Ti4N5 [I4/m]; r2SCAN+SOC; volume 10.2 Å³ per atom
Pt3Cd [P-6m2, #187]; r2SCAN+rVV10; volume 16.0 Å³ per atom
Cd3ZnTe4 [Amm2], -1.5% uniaxial strain along [100]; r²SCAN; volume 33.3 Å³ per atom
monoclinic In2Ge2O7, under biaxial strain of +1% in the (001) plane; PBEsol; volume 13.1 Å³ per atom [lab value: unstrained In2Ge2O7 (C2/m): volume 12.54 Å³/atom (diffraction)]